Computed values

We ran r2SCAN+D3(BJ) on Bi3AsS2Te4 [R3m] and found that its atomic volume is 29.8 A^3/atom. We ran r2SCAN on La2Y3LuO9 [P3m1] (under biaxial strain of -1.6% in the (10-10) plane) and found that its atomic volume is 14.2 A^3/atom. We ran rVV10 on FeOI [P2/c] and found that its atomic volume is 20.6 A^3/atom. When SrAg3Al2 [P6/mmm] (+1.5% uniaxial strain along [0001]) is calculated with r2SCAN, the atomic volume is 20.8 A^3/atom. When TiMoCo6 [P4/mmm] (P4/mmm chemical order, 33% hetero-pairs) is calculated with SevenNet-0 (machine-learned potential), the atomic volume is 11.6 A^3/atom. When HfZrNb2Ga2 [P4/nmm] is calculated with PBEsol, the atomic volume is 18.2 A^3/atom. We ran BEEF-vdW on BiInCl6 [R-3] and found that its atomic volume is 28.7 A^3/atom. Measurements on unstrained Li2AuSb (F-43m) find a volume of 16.71 Å³/atom (diffraction). When Li2AuSb [F-43m] (+0.75% uniaxial strain along [110]) is calculated with LDA, the atomic volume is 16.9 A^3/atom. We ran PBEsol on Cu3TeF8 [C222] and found that its atomic volume is 15.1 A^3/atom. When ordered Ba0.5Ca0.5Ta0.5Nb0.5O3 [F-43m] is calculated with LDA, the atomic volume is 12.8 A^3/atom. As measured, C2H10N2O5 (P21212) has a volume of 8.12 Å³/atom (diffraction). When C2H10N2O5 [P2_12_12] is calculated with r2SCAN+D3(BJ), the atomic volume is 7.9 A^3/atom. We ran LDA on Nb7Mo [P4/mmm] and found that its atomic volume is 16.8 A^3/atom. When L10 AuAg [P4/mmm] is calculated with rSCAN, the atomic volume is 17.4 A^3/atom. When Ta3Ru [P4/mmm] is calculated with PBEsol, the atomic volume is 16.5 A^3/atom. As measured, unstrained BaZrO3 (Pm-3m) has a volume of 14.73 Å³/atom (diffraction). We ran r2SCAN on cubic barium zirconium oxide [Pm-3m] (under biaxial strain of -3% in the (110) plane) and found that its atomic volume is 14.3 A^3/atom. We ran TM on KMgAsO4 [I-4] and found that its atomic volume is 17.4 A^3/atom. When Y3AlO6 [R3] (at 9 GPa) is calculated with PBEsol, the atomic volume is 11.8 A^3/atom. We ran PBEsol on ordered CsGa0.5In0.5I3 [P4/mmm] and found that its atomic volume is 41.1 A^3/atom. When Au6Si [P4/mmm] is calculated with PET-OMat-S (machine-learned potential), the atomic volume is 18.1 A^3/atom. We ran PBEsol on Pd7Al3 [C2/m] (under biaxial strain of -1.6% in the (010) plane) and found that its atomic volume is 14.0 A^3/atom. As measured, C10H16N2O8Pd (P1) at ambient pressure has a volume of 8.65 Å³/atom (200 K, diffraction). We ran r2SCAN+rVV10 on C10H16N2O8Pd [P1] (at a pressure of 1 GPa) and found that its atomic volume is 7.9 A^3/atom. When Al2TeS4 [C2/m] is calculated with BEEF-vdW, the atomic volume is 26.0 A^3/atom. We ran PET-OMat-S (machine-learned potential) on Li4Sr4As3P [Pm] and found that its atomic volume is 23.1 A^3/atom. When ordered HfTaTe0.25Se0.75 [I4mm] is calculated with LDA, the atomic volume is 19.5 A^3/atom. When Al2Ti2O7 [C2/c] (uniaxially strained by +2.25% along [001]) is calculated with r2SCAN, the atomic volume is 12.2 A^3/atom. We ran HSE06 on NbAl6 [C2/m] and found that its atomic volume is 16.5 A^3/atom. We ran GFN1-xTB (tight binding) on Pb5CdSe3Te3 [P3m1] and found that its atomic volume is 27.8 A^3/atom. We ran PBEsol on Fe2Mo [P6_3/mmc] (under biaxial strain of +1.5% in the (11-20) plane) (remark: doubtful) and found that its atomic volume is 11.9 A^3/atom. When Ir3RhCo6 [P3m1] is calculated with MACE-MPA-0 (machine-learned potential), the atomic volume is 12.6 A^3/atom. When ordered Ba0.5Sr0.5TiO3 [Pmm2] is calculated with MACE-MPA-0+D3(BJ) (machine-learned potential), the atomic volume is 12.6 A^3/atom. When Al (Fm-3m) is measured, the volume is 16.41 Å³/atom (diffraction). When Al (aluminium) [Pm-3n] is calculated with HSE06, the atomic volume is 16.7 A^3/atom. When MgHfTiO5 [Cmc2_1] (under biaxial strain of +2.4% in the (001) plane) is calculated with MACE-MPA-0 (machine-learned potential), the atomic volume is 13.1 A^3/atom.